Relaxed structures from a DFT study of Se on O's site in YOF (R-3m)

They can include metastable forms and reference structures, such as a clean host or a free molecule. Learned potentials proposed many of the starting structures, and made any amorphous part.

A periodic cell (F22O21SeY22, charge +1, net moment 1 μB), relaxed in HSE06 with forces of up to 0.15 eV/Å left:
66
Lattice="7.5924 -6.5752 0 -7.5924 -2.1917 6.2998 -1.8981 -7.6711 -6.2998" pbc="T T T"
F 0.155 -8.92 -5.731
Y 3.478 -12.904 -4.561
Y 1.843 -9.786 -4.563
Se -1.915 -7.749 -4.308
O -0.039 -11.078 -3.998
O 3.73 -10.852 -3.988
O -1.907 -9.672 -2.463
O -0.008 -13.182 -2.255
O 5.694 -9.877 -2.308
O -5.665 -9.829 -2.305
O 1.814 -9.822 -2.34
O -3.823 -6.53 -2.304
O -0.01 -6.541 -2.314
Y -0.003 -10.94 -1.758
Y 0.016 -4.371 -1.775
Y -3.805 -10.953 -1.731
Y 3.763 -10.907 -1.729
Y -5.682 -7.656 -1.743
Y 1.889 -7.656 -1.72
Y 5.695 -7.692 -1.699
Y -1.905 -7.57 -1.529
F -5.583 -12.046 -0.76
F -1.898 -11.857 -0.767
F 3.67 -8.816 -0.751
F 1.881 -11.985 -0.72
F -3.738 -8.766 -0.673
F -0.053 -8.74 -0.661
F -1.958 -5.465 -0.663
F 1.909 -5.506 -0.703
F 0.034 -2.302 -0.678
F -7.525 -8.765 -0.604
F -1.888 -14.054 0.639
F 5.567 -8.003 0.562
F -5.563 -7.572 0.638
F -0.027 -4.618 0.628
F -3.791 -10.927 0.713
F 0.018 -10.931 0.696
F -1.893 -7.667 0.739
F 1.884 -7.698 0.7
F -3.8 -4.378 0.71
F 3.675 -4.288 0.658
Y -0.038 -2.63 1.59
Y -1.897 -12.01 1.743
Y 3.807 -8.787 1.743
Y -7.284 -8.539 1.707
Y -5.641 -5.398 1.748
Y -3.725 -8.78 1.785
Y 0.03 -8.8 1.797
Y -1.927 -5.573 1.819
Y 1.844 -5.581 1.771
O -1.864 -9.855 2.321
O -5.635 -9.794 2.302
O 1.919 -9.843 2.327
O -3.801 -6.592 2.331
O 3.754 -6.566 2.278
O -7.523 -6.483 2.289
O -1.91 -3.427 2.344
O -0.01 -6.636 2.353
O -3.765 -8.778 4.031
O -5.664 -5.468 4.012
O 0.017 -8.795 4.085
O -1.868 -5.544 4.06
Y -3.801 -6.583 4.575
Y 0.008 -6.606 4.619
Y -5.651 -3.293 4.593
F -1.931 -7.719 5.745

A periodic cell (F22O21SeY22), relaxed in HSE06 with forces of up to 0.14 eV/Å left:
66
Lattice="7.5924 -6.5752 0 -7.5924 -2.1917 6.2998 -1.8981 -7.6711 -6.2998" pbc="T T T"
F 0.174 -8.983 -5.736
Y 3.482 -12.909 -4.558
Y 1.845 -9.796 -4.545
Se -1.903 -7.648 -4.435
O -0.017 -11.076 -3.979
O 3.74 -10.847 -3.981
O -0.012 -13.193 -2.254
O -1.906 -9.854 -2.344
O 5.689 -9.87 -2.29
O -5.675 -9.838 -2.298
O 1.821 -9.829 -2.327
O -3.857 -6.526 -2.308
O 0.028 -6.527 -2.313
Y -3.779 -10.973 -1.722
Y -0.025 -10.956 -1.733
Y 3.765 -10.921 -1.724
Y -5.687 -7.667 -1.744
Y -1.903 -7.658 -1.699
Y 1.892 -7.661 -1.724
Y 5.704 -7.686 -1.68
Y 0.006 -4.366 -1.745
F -5.57 -12.064 -0.765
F 1.876 -11.989 -0.687
F -1.9 -11.907 -0.728
F -3.758 -8.755 -0.701
F 3.664 -8.817 -0.75
F -0.04 -8.73 -0.689
F -1.941 -5.508 -0.701
F 1.913 -5.501 -0.675
F 0.025 -2.285 -0.673
F -7.507 -8.769 -0.606
F -1.885 -13.937 0.585
F 5.541 -8.015 0.567
F -5.56 -7.569 0.643
F -3.786 -10.915 0.714
F 0.011 -10.913 0.702
F -1.895 -7.682 0.71
F 1.876 -7.702 0.699
F -0.036 -4.553 0.655
F -3.791 -4.384 0.7
F 3.679 -4.28 0.657
Y -1.897 -12.005 1.749
Y -7.29 -8.53 1.723
Y -0.032 -2.552 1.71
Y -3.717 -8.771 1.772
Y 0.02 -8.787 1.784
Y 3.805 -8.79 1.756
Y -1.917 -5.57 1.785
Y 1.842 -5.562 1.769
Y -5.645 -5.396 1.757
O -5.627 -9.803 2.296
O -1.866 -9.845 2.332
O 1.911 -9.846 2.328
O -3.798 -6.583 2.325
O -0.008 -6.627 2.334
O 3.74 -6.574 2.275
O -7.526 -6.463 2.306
O -1.932 -3.425 2.347
O -3.769 -8.774 4.025
O -1.861 -5.555 4.037
O -5.663 -5.471 4.021
O 0.017 -8.784 4.072
Y -3.792 -6.58 4.571
Y 0.007 -6.602 4.63
Y -5.663 -3.295 4.61
F -1.96 -7.702 5.719

A periodic cell (F22O21SeY22, charge -1, net moment 1 μB), relaxed in HSE06 with forces of up to 0.15 eV/Å left:
66
Lattice="7.5924 -6.5752 0 -7.5924 -2.1917 6.2998 -1.8981 -7.6711 -6.2998" pbc="T T T"
F 0.106 -9.171 -5.783
Y 3.534 -12.933 -4.601
Y 1.837 -9.834 -4.553
Se -1.802 -7.6 -4.466
O -0.018 -11.09 -3.957
O 3.706 -10.867 -3.969
O 1.976 -7.708 -4.047
O -1.9 -9.84 -2.362
O 5.663 -9.871 -2.3
O -5.673 -9.829 -2.312
O 1.819 -9.819 -2.313
O -3.842 -6.537 -2.326
O -0.011 -13.205 -2.249
O -0.02 -6.548 -2.244
Y -5.68 -7.659 -1.76
Y 1.903 -7.611 -1.759
Y 0.046 -4.367 -1.785
Y -3.771 -10.966 -1.74
Y -0.014 -10.942 -1.725
Y 3.758 -10.92 -1.73
Y -1.905 -7.652 -1.706
Y 5.71 -7.692 -1.691
F -5.54 -12.054 -0.767
F -1.873 -11.89 -0.752
F 1.876 -11.991 -0.706
F -3.758 -8.765 -0.717
F 3.682 -8.806 -0.741
F -0.043 -8.737 -0.679
F -1.958 -5.483 -0.682
F -0.056 -2.282 -0.693
F -7.49 -8.754 -0.555
F 1.929 -5.482 -0.649
F -2.121 -13.902 0.543
F 5.521 -7.881 0.596
F -5.511 -7.54 0.589
F -0.006 -4.522 0.643
F -3.763 -10.912 0.689
F 0.017 -10.893 0.686
F -1.9 -7.675 0.698
F 1.883 -7.689 0.684
F -3.813 -4.365 0.696
F 3.697 -4.296 0.65
Y -1.944 -11.988 1.743
Y 3.8 -8.782 1.736
Y 0.001 -2.507 1.69
Y 0.017 -8.786 1.768
Y -3.756 -8.731 1.797
Y -7.162 -8.459 1.809
Y 1.854 -5.558 1.77
Y -1.887 -5.536 1.759
Y -5.645 -5.431 1.792
O -1.868 -9.827 2.326
O 1.908 -9.833 2.32
O 0 -6.62 2.317
O 3.747 -6.56 2.269
O -3.727 -6.526 2.303
O -7.617 -6.394 2.261
O -1.918 -3.382 2.309
O -3.732 -8.793 4.03
O -1.847 -5.524 4.017
O -5.663 -5.385 4.045
O 0.025 -8.766 4.069
Y -3.828 -6.588 4.527
Y -0.008 -6.589 4.622
Y -5.661 -3.252 4.606
F -1.979 -7.702 5.66

A periodic cell (F22O21SeY22, charge -2), relaxed in HSE06 with forces of up to 0.25 eV/Å left:
66
Lattice="7.5924 -6.5752 0 -7.5924 -2.1917 6.2998 -1.8981 -7.6711 -6.2998" pbc="T T T"
F 0.094 -9.196 -5.788
Y 3.539 -12.933 -4.613
Y 1.833 -9.849 -4.558
Se -1.769 -7.575 -4.469
O 1.971 -7.748 -4.077
O -0.023 -11.094 -3.953
O 3.699 -10.873 -3.964
O -1.901 -9.842 -2.367
O -0.012 -13.208 -2.25
O 5.658 -9.879 -2.298
O -5.67 -9.825 -2.315
O 1.82 -9.818 -2.314
O -3.846 -6.539 -2.333
O -0.064 -6.577 -2.205
Y -5.68 -7.655 -1.762
Y 1.91 -7.554 -1.791
Y 0.111 -4.392 -1.815
Y -3.773 -10.975 -1.74
Y -0.007 -10.93 -1.719
Y 3.758 -10.913 -1.724
Y -1.915 -7.655 -1.697
Y 5.729 -7.708 -1.69
F -5.528 -12.049 -0.754
F -1.864 -11.89 -0.76
F 1.874 -11.995 -0.715
F -3.767 -8.77 -0.722
F -0.048 -8.756 -0.674
F 3.684 -8.808 -0.729
F -1.985 -5.488 -0.665
F -0.062 -2.287 -0.689
F -7.486 -8.741 -0.554
F 1.93 -5.483 -0.605
F -2.176 -13.89 0.531
F 5.528 -7.87 0.608
F -5.502 -7.538 0.568
F 0 -4.518 0.64
F 3.697 -4.303 0.648
F -3.75 -10.911 0.68
F 0.018 -10.894 0.679
F -1.896 -7.686 0.697
F 1.88 -7.689 0.682
F -3.828 -4.357 0.697
Y 3.79 -8.791 1.725
Y -1.868 -5.528 1.749
Y 0.003 -2.501 1.684
Y -1.953 -11.983 1.751
Y 0.012 -8.797 1.758
Y -3.795 -8.699 1.83
Y -7.132 -8.444 1.84
Y 1.855 -5.558 1.774
Y -5.641 -5.484 1.827
O -7.653 -6.382 2.235
O -1.862 -9.829 2.329
O 1.905 -9.825 2.322
O 0.008 -6.624 2.315
O 3.746 -6.562 2.266
O -3.678 -6.498 2.279
O -1.921 -3.373 2.303
O -1.841 -5.514 4.011
O -3.68 -8.827 4.055
O 0.027 -8.754 4.072
O -5.652 -5.322 4.074
Y -3.885 -6.626 4.492
Y -0.024 -6.582 4.624
Y -5.66 -3.231 4.609
F -1.978 -7.705 5.658

A periodic cell (F22O21SeY22, charge -3, net moment 1 μB), relaxed in HSE06 with forces of up to 0.14 eV/Å left:
66
Lattice="7.5924 -6.5752 0 -7.5924 -2.1917 6.2998 -1.8981 -7.6711 -6.2998" pbc="T T T"
F 0.063 -9.331 -5.814
Y 3.469 -13.037 -4.61
Y 1.891 -9.827 -4.593
Se -1.818 -7.657 -4.503
O 3.758 -10.934 -4.055
O 0.151 -11.085 -3.932
O 5.637 -9.86 -2.32
O -5.658 -9.83 -2.35
O -1.854 -9.788 -2.307
O 1.869 -9.801 -2.336
O -3.851 -6.548 -2.332
O -0.003 -13.235 -2.157
O -0.098 -6.537 -2.231
Y -3.739 -10.958 -1.821
Y 3.758 -10.912 -1.76
Y 1.889 -7.532 -1.817
Y 0.114 -4.366 -1.795
Y -0.003 -10.957 -1.725
Y -5.682 -7.677 -1.73
Y 5.73 -7.698 -1.695
Y -1.921 -7.637 -1.703
F -5.489 -11.983 -0.726
F 1.887 -11.971 -0.726
F -1.946 -11.878 -0.715
F -3.795 -8.765 -0.715
F 3.685 -8.831 -0.745
F 0 -8.717 -0.682
F -1.995 -5.455 -0.669
F 1.922 -5.497 -0.609
F -0.213 -2.309 -0.587
F -7.335 -8.87 -0.507
F -1.65 -13.905 0.533
F 5.252 -7.503 0.537
F -0.004 -10.888 0.646
F -5.521 -7.484 0.595
F 0.027 -4.553 0.582
F 3.701 -4.326 0.612
F -3.75 -10.867 0.737
F -1.91 -7.674 0.666
F 1.88 -7.668 0.685
F -3.85 -4.346 0.688
Y -1.935 -11.973 1.733
Y 3.749 -8.746 1.698
Y 0.002 -8.806 1.76
Y -3.823 -8.668 1.836
Y -7.212 -8.382 1.826
Y -1.829 -5.457 1.766
Y 0.102 -2.617 1.77
Y -5.612 -5.467 1.856
Y 1.775 -5.534 1.851
O -5.68 -9.9 2.198
O -1.97 -3.249 2.198
O -1.865 -9.809 2.333
O 1.888 -9.821 2.326
O -0.034 -6.699 2.315
O -3.66 -6.475 2.278
O 3.663 -6.539 2.345
O -7.614 -6.289 2.306
O -1.927 -5.48 4.002
O -3.673 -8.799 4.072
O 0.032 -8.751 4.111
O -5.653 -5.293 4.123
Y -3.89 -6.604 4.508
Y -0.067 -6.5 4.591
Y -5.635 -3.191 4.62
F -1.88 -7.504 5.668

A periodic cell (F22O21SeY22, charge -4), relaxed in HSE06 with forces of up to 0.13 eV/Å left:
66
Lattice="7.5924 -6.5752 0 -7.5924 -2.1917 6.2998 -1.8981 -7.6711 -6.2998" pbc="T T T"
F 0.04 -9.418 -5.826
Y 3.51 -13.041 -4.638
Y 1.893 -9.852 -4.6
Se -1.799 -7.727 -4.489
O 1.921 -7.736 -4.1
O 3.748 -10.944 -4.027
O 0.225 -11.132 -3.946
O -5.647 -9.836 -2.376
O 5.64 -9.883 -2.317
O -1.837 -9.775 -2.271
O 1.864 -9.819 -2.328
O -3.821 -6.562 -2.336
O -0.088 -6.564 -2.222
O 0.037 -13.328 -2.106
Y -3.683 -11.014 -1.865
Y -0.051 -11.043 -1.755
Y 3.746 -10.931 -1.751
Y 1.89 -7.579 -1.807
Y 0.104 -4.391 -1.795
Y -5.643 -7.711 -1.742
Y -1.912 -7.656 -1.689
Y 5.756 -7.701 -1.686
F 1.896 -12.004 -0.733
F -5.497 -11.909 -0.723
F -1.935 -11.913 -0.657
F 3.682 -8.851 -0.74
F -3.795 -8.793 -0.712
F 0.014 -8.735 -0.652
F -1.981 -5.466 -0.664
F 1.945 -5.531 -0.596
F -0.248 -2.366 -0.569
F -7.297 -8.929 -0.455
F 5.251 -7.519 0.529
F -1.853 -13.968 0.552
F 0.01 -10.935 0.648
F -5.518 -7.51 0.597
F 0.044 -4.606 0.566
F 3.782 -4.3 0.552
F -1.927 -7.71 0.657
F 1.886 -7.692 0.702
F -3.856 -4.372 0.678
F -3.731 -10.887 0.755
Y -1.947 -12.001 1.748
Y 3.755 -8.749 1.695
Y 0.018 -8.86 1.758
Y -3.815 -8.695 1.828
Y -7.199 -8.427 1.838
Y -5.608 -5.501 1.848
Y -1.796 -5.463 1.796
Y 0.12 -2.7 1.804
Y 1.73 -5.562 1.904
O -1.986 -3.251 2.165
O 1.907 -9.861 2.323
O -1.854 -9.838 2.339
O -0.063 -6.788 2.303
O -3.662 -6.505 2.267
O 3.691 -6.525 2.33
O -7.63 -6.345 2.281
O -2.021 -5.529 4.038
O -3.681 -8.851 4.055
O 0.062 -8.795 4.115
O -5.668 -5.318 4.121
Y -3.916 -6.657 4.498
Y -0.097 -6.455 4.55
Y -5.602 -3.209 4.623
F -1.885 -7.603 5.603

A periodic cell (F22O21SeY22, charge +6), relaxed in DD-RSH-CAM with forces of up to 0.16 eV/Å left:
66
Lattice="7.5924 -6.5752 0 -7.5924 -2.1917 6.2998 -1.8981 -7.6711 -6.2998" pbc="T T T"
F -0.075 -8.8 -5.571
Y 3.585 -12.999 -4.831
Y -1.903 -10 -4.485
Y 1.822 -9.838 -4.544
O 1.949 -14.119 -3.975
O 3.676 -10.938 -4.027
O 0.01 -10.979 -3.949
O 1.863 -7.607 -3.922
O -1.365 -7.333 -3.469
Se -1.565 -5.692 -3.009
O 5.785 -9.906 -2.371
O -0.013 -13.162 -2.276
O -1.932 -9.944 -2.263
O -5.643 -9.803 -2.339
O 1.907 -9.785 -2.256
F -3.713 -6.665 -2.218
Y 3.718 -10.771 -1.75
Y -5.76 -7.666 -1.77
Y -3.869 -11.042 -1.732
Y 0.028 -11.031 -1.728
Y 2.09 -7.685 -1.643
Y 0.185 -4.016 -1.455
O -1.216 -5.894 -1.384
Y -1.988 -8.071 -1.325
F 1.74 -5.516 -0.896
F 2.009 -12.028 -0.832
F -7.537 -8.805 -0.848
F -5.756 -12.02 -0.714
F 0.006 -8.755 -0.659
F 3.943 -8.737 -0.682
F -1.938 -12.078 -0.649
F -3.905 -8.741 -0.587
F -0.033 -2.057 -0.603
F -3.563 -4.549 0.487
F 3.686 -4.392 0.574
F -1.819 -14.367 0.746
F -3.86 -10.918 0.722
F 1.997 -7.588 0.659
F -5.791 -7.511 0.673
F -0.006 -4.352 0.734
F 0.045 -11.278 0.848
F -1.899 -7.627 0.782
F -1.634 -0.91 1.023
Y -7.326 -8.932 1.291
Y -2.054 -11.89 1.613
Y -5.458 -5.349 1.601
Y 0.09 -8.728 1.749
Y -3.791 -8.728 1.818
Y 3.92 -8.659 1.75
Y -1.863 -5.502 1.833
Y 1.884 -5.49 1.779
O -1.885 -9.833 2.245
O 2.049 -9.803 2.158
O -3.779 -6.563 2.295
O 0.03 -6.578 2.305
O -1.897 -3.324 2.308
O -7.687 -7.262 2.765
O 0.059 -8.781 3.94
O -5.71 -5.392 3.853
O -3.738 -8.772 4.026
O -1.913 -5.513 4.022
Y -5.612 -3.239 4.41
Y -1.809 -9.812 4.48
Y -3.82 -6.555 4.508
Y -0.005 -6.579 4.533
F -1.887 -7.689 5.584

A periodic cell (F22O21SeY22, charge +5, net moment 1 μB), relaxed in DD-RSH-CAM with forces of up to 0.11 eV/Å left:
66
Lattice="7.5924 -6.5752 0 -7.5924 -2.1917 6.2998 -1.8981 -7.6711 -6.2998" pbc="T T T"
F -0.092 -8.654 -5.493
Y 3.62 -13.061 -4.907
Y -1.917 -9.96 -4.519
Y 1.846 -9.833 -4.538
O 2.004 -14.126 -3.972
O 3.726 -11.05 -3.985
O -0.022 -10.966 -4.01
O 1.818 -7.535 -3.898
O -2.082 -7.498 -3.599
Se -1.55 -5.892 -3.151
O 0.014 -13.151 -2.304
O -1.902 -9.978 -2.258
O -5.643 -9.792 -2.326
O 1.894 -9.779 -2.303
O 5.738 -9.867 -2.238
Y -5.723 -7.647 -1.783
O -0.596 -6.312 -1.809
Y -3.855 -11.027 -1.702
Y 0.032 -11.02 -1.73
Y 3.718 -10.787 -1.728
Y 5.763 -7.635 -1.745
F -3.681 -6.57 -1.71
Y 2.014 -7.667 -1.641
Y 0.184 -4.064 -1.588
Y -1.984 -8.109 -1.329
F 1.912 -11.965 -0.76
F -7.496 -8.744 -0.844
F 1.804 -5.463 -0.819
F 3.814 -8.753 -0.661
F -1.918 -12.104 -0.6
F -5.739 -11.961 -0.645
F -3.834 -8.915 -0.563
F 0.015 -8.768 -0.646
F 0.084 -2.099 -0.628
F -3.566 -4.528 0.53
F -1.855 -14.458 0.618
F -5.621 -7.562 0.583
F -0.117 -4.381 0.645
F 3.712 -4.364 0.591
F 1.967 -7.582 0.701
F 5.815 -7.597 0.739
F 0.018 -11.048 0.775
F -1.909 -7.595 0.774
F -3.835 -10.984 0.859
Y -7.282 -8.73 1.292
Y -1.931 -11.937 1.72
Y -5.579 -5.404 1.683
Y 0.083 -8.747 1.781
Y 3.887 -8.705 1.752
Y 1.881 -5.476 1.756
Y -3.771 -8.756 1.854
Y -1.894 -5.48 1.864
O 2.02 -9.827 2.212
O -1.862 -9.841 2.303
O -3.808 -6.575 2.325
O 0.018 -6.554 2.306
O -1.892 -3.292 2.335
O -7.572 -6.741 2.423
O -5.645 -5.367 3.937
O 0.058 -8.763 3.985
O -1.921 -5.487 4.039
O -3.766 -8.792 4.055
Y -3.819 -6.559 4.529
Y 0.003 -6.559 4.524
Y -5.617 -3.223 4.474
F -1.922 -7.66 5.519

A periodic cell (F22O21SeY22, charge +4), relaxed in DD-RSH-CAM:
66
Lattice="7.5924 -6.5752 0 -7.5924 -2.1917 6.2998 -1.8981 -7.6711 -6.2998" pbc="T T T"
F -0.317 -8.574 -5.319
Y 3.54 -13.066 -4.892
Y -1.881 -10.058 -4.573
Y 1.894 -9.814 -4.512
O 0.062 -10.983 -3.987
O 3.771 -11.047 -3.971
O 1.88 -7.587 -3.96
Se -1.937 -5.91 -3.166
O -3.287 -6.933 -2.621
O -0.538 -6.842 -2.583
O -0.001 -13.178 -2.304
O -5.656 -9.853 -2.332
O -1.869 -9.86 -2.332
O 1.975 -9.793 -2.263
O 5.702 -9.707 -2.286
Y 0.082 -11.024 -1.761
Y -5.732 -7.711 -1.809
Y -3.833 -10.994 -1.742
Y 2.019 -7.687 -1.688
Y -0.016 -4.192 -1.689
Y 3.86 -10.76 -1.646
Y -1.883 -8.039 -1.243
F 2.151 -12.155 -1.014
F 1.645 -5.581 -0.919
F -7.445 -8.802 -0.755
F -1.893 -11.954 -0.714
F 0.038 -2.176 -0.674
F -5.814 -11.923 -0.573
F -3.847 -8.789 -0.615
F 0.084 -8.768 -0.619
F 3.907 -8.67 -0.614
F -1.932 -5.555 -0.531
F -1.858 -14.249 0.444
F 0.113 -11.067 0.638
F -5.668 -7.554 0.62
F 3.659 -4.388 0.558
F 1.947 -7.63 0.696
F 0.039 -4.359 0.679
F -3.868 -4.334 0.675
F -3.798 -10.98 0.78
F -1.9 -7.725 0.876
F -1.55 -0.906 0.913
Y -7.362 -8.663 1.45
Y -1.875 -11.963 1.683
Y 1.853 -5.499 1.741
Y -3.777 -8.767 1.819
Y 3.811 -8.775 1.767
Y 0.077 -8.728 1.805
Y -1.944 -5.484 1.768
Y -5.673 -5.439 1.764
O -1.828 -9.852 2.271
O 1.927 -9.836 2.318
O -3.832 -6.57 2.298
O -0.022 -6.533 2.276
O 3.805 -6.514 2.276
O -1.899 -3.318 2.284
O -7.611 -6.64 2.354
O -3.778 -8.774 4.017
O 0.047 -8.708 4.019
O -1.968 -5.456 4.04
O -5.722 -5.431 3.99
Y -1.823 -9.78 4.524
Y -3.855 -6.553 4.506
Y -0.03 -6.518 4.518
Y -5.676 -3.257 4.536
F -1.979 -7.66 5.528

A periodic cell (F22O21SeY22, charge +3, net moment 1 μB), relaxed in DD-RSH-CAM with forces of up to 0.12 eV/Å left:
66
Lattice="7.5924 -6.5752 0 -7.5924 -2.1917 6.2998 -1.8981 -7.6711 -6.2998" pbc="T T T"
F -0.307 -8.563 -5.32
Y 3.509 -13.018 -4.873
Y 1.883 -9.811 -4.548
O 3.722 -10.943 -4.053
O 0.027 -10.991 -4.004
Se -1.953 -6.164 -3.096
O -3.652 -6.633 -2.511
O -1.872 -9.795 -2.36
O -0.081 -6.647 -2.412
O 0.005 -13.178 -2.319
O -5.653 -9.827 -2.336
O 1.939 -9.802 -2.278
O 5.707 -9.803 -2.275
Y 0.06 -11.014 -1.76
Y -5.715 -7.68 -1.831
Y 5.742 -7.653 -1.764
Y 0.01 -4.316 -1.766
Y -3.819 -10.967 -1.736
Y 3.823 -10.849 -1.718
Y 1.963 -7.667 -1.727
Y -1.829 -7.986 -1.241
F 2.013 -12.093 -0.869
F 1.803 -5.518 -0.786
F -1.867 -11.98 -0.741
F -7.465 -8.784 -0.736
F 0.036 -2.211 -0.684
F -5.821 -11.894 -0.597
F -3.785 -8.754 -0.648
F 0.059 -8.804 -0.608
F 3.909 -8.686 -0.631
F -1.98 -5.625 -0.489
F -1.898 -14.273 0.509
F -5.618 -7.601 0.605
F 3.682 -4.324 0.564
F 0.08 -10.994 0.661
F -3.761 -10.947 0.69
F 1.903 -7.67 0.68
F -0.003 -4.387 0.664
F -3.848 -4.324 0.662
F -1.867 -7.766 0.89
F -1.578 -0.894 0.924
Y -7.316 -8.647 1.494
Y -1.886 -12.043 1.712
Y 3.807 -8.772 1.739
Y 1.831 -5.505 1.709
Y -5.664 -5.429 1.715
Y 0.009 -2.382 1.693
Y -3.748 -8.796 1.801
Y 0.065 -8.78 1.819
Y -1.935 -5.478 1.783
O 3.766 -6.524 2.22
O -1.841 -9.899 2.315
O -5.66 -9.813 2.273
O 1.941 -9.838 2.327
O -7.547 -6.579 2.256
O -3.814 -6.577 2.285
O -0.024 -6.558 2.295
O -1.897 -3.31 2.289
O -3.79 -8.779 4
O 0.03 -8.736 4.036
O -5.715 -5.45 3.973
O -1.959 -5.449 4.055
Y -3.854 -6.564 4.498
Y -0.02 -6.531 4.532
Y -5.682 -3.268 4.534
F -1.987 -7.678 5.535

A periodic cell (F22O21SeY22, charge +2), relaxed in DD-RSH-CAM:
66
Lattice="7.5924 -6.5752 0 -7.5924 -2.1917 6.2998 -1.8981 -7.6711 -6.2998" pbc="T T T"
F 0.074 -9.116 -5.703
Y 3.414 -12.87 -4.537
Y 1.817 -9.8 -4.511
Se -1.922 -7.634 -4.396
O 3.719 -10.838 -3.967
O 1.959 -7.633 -4
O -0.136 -11.097 -3.857
O -1.909 -8.898 -3.109
O -5.695 -9.869 -2.284
O 5.698 -9.875 -2.327
O 1.846 -9.838 -2.301
O -3.848 -6.511 -2.287
O 0.019 -6.526 -2.307
O 0.037 -13.255 -2.184
Y 0.037 -4.367 -1.792
Y -3.936 -11.061 -1.656
Y 0.153 -11.058 -1.66
Y 3.791 -10.885 -1.714
Y -5.651 -7.72 -1.74
Y 1.891 -7.664 -1.708
Y 5.676 -7.699 -1.695
Y -1.897 -7.43 -1.487
F -1.889 -11.57 -0.962
F -3.564 -8.882 -0.791
F -0.221 -8.859 -0.768
F 0.02 -2.309 -0.765
F -5.638 -12.078 -0.731
F 1.936 -11.994 -0.653
F 3.666 -8.808 -0.72
F 1.932 -5.525 -0.684
F -1.947 -5.389 -0.655
F -7.528 -8.843 -0.545
F -1.918 -13.982 0.583
F -5.477 -7.646 0.597
F -0.004 -4.614 0.629
F -1.984 -1.576 0.559
F -3.804 -10.967 0.717
F 0.029 -10.956 0.715
F 1.79 -7.725 0.672
F 3.605 -4.263 0.727
F -1.888 -7.619 0.754
F -3.75 -4.362 0.781
Y -0.019 -2.595 1.459
Y -7.219 -8.515 1.711
Y -1.899 -12.003 1.769
Y -3.709 -8.793 1.786
Y 0.023 -8.809 1.797
Y 3.823 -8.81 1.765
Y 1.822 -5.585 1.809
Y -5.607 -5.396 1.773
Y -1.91 -5.559 1.884
O -1.865 -9.857 2.318
O 1.914 -9.847 2.338
O 3.74 -6.603 2.273
O -7.497 -6.481 2.278
O -3.787 -6.606 2.355
O -0.011 -6.636 2.386
O -1.812 -3.416 2.448
O -3.78 -8.807 4.017
O -5.653 -5.484 4.017
O -0.004 -8.801 4.083
O -1.886 -5.593 4.126
Y 0.013 -6.658 4.624
Y -3.823 -6.633 4.599
Y -5.687 -3.314 4.601
F -1.994 -7.769 5.798

A periodic cell (F22O21SeY22, charge +1, net moment 1 μB), relaxed in DD-RSH-CAM with forces of up to 0.12 eV/Å left:
66
Lattice="7.5924 -6.5752 0 -7.5924 -2.1917 6.2998 -1.8981 -7.6711 -6.2998" pbc="T T T"
F 0.183 -8.943 -5.758
Y 3.5 -12.902 -4.555
Y 1.843 -9.79 -4.565
Se -1.911 -7.79 -4.239
O -0.059 -11.086 -3.998
O 3.73 -10.846 -3.987
O 1.944 -7.6 -4.002
O -1.909 -9.65 -2.477
O -0.003 -13.188 -2.252
O 5.693 -9.873 -2.309
O -5.662 -9.831 -2.309
O 1.805 -9.815 -2.346
O -3.843 -6.503 -2.283
O 0.006 -6.514 -2.293
Y 0.015 -10.949 -1.762
Y 0.025 -4.364 -1.784
Y -3.823 -10.964 -1.732
Y 3.756 -10.899 -1.728
Y -5.68 -7.654 -1.739
Y 5.691 -7.689 -1.7
Y 1.884 -7.646 -1.721
Y -1.906 -7.542 -1.514
F -5.575 -12.053 -0.778
F -1.898 -11.822 -0.795
F 3.649 -8.819 -0.762
F 1.87 -11.969 -0.711
F -3.725 -8.761 -0.68
F -0.07 -8.736 -0.667
F -1.962 -5.463 -0.656
F 1.93 -5.499 -0.693
F 0.038 -2.319 -0.687
F -7.522 -8.762 -0.604
F 5.556 -8.056 0.535
F -1.891 -14.019 0.628
F -5.58 -7.58 0.643
F -0.023 -4.63 0.625
F -3.792 -10.923 0.71
F 0.012 -10.923 0.7
F 1.88 -7.696 0.704
F -3.804 -4.376 0.718
F 3.701 -4.286 0.674
F -1.899 -7.664 0.752
Y -0.046 -2.649 1.56
Y -1.898 -12.003 1.743
Y 3.81 -8.789 1.741
Y -7.304 -8.541 1.706
Y -5.641 -5.404 1.746
Y -3.736 -8.779 1.786
Y 0.03 -8.803 1.797
Y -1.924 -5.584 1.829
Y 1.856 -5.586 1.773
O -1.87 -9.851 2.321
O 1.921 -9.845 2.323
O -3.797 -6.592 2.335
O 3.768 -6.565 2.277
O -7.523 -6.482 2.285
O -1.9 -3.44 2.349
O -0.002 -6.641 2.355
O -3.766 -8.781 4.027
O -5.657 -5.463 4.009
O 0.017 -8.801 4.081
O -1.864 -5.554 4.062
Y -3.799 -6.588 4.582
Y 0.011 -6.611 4.62
Y -5.651 -3.292 4.589
F -1.937 -7.722 5.751
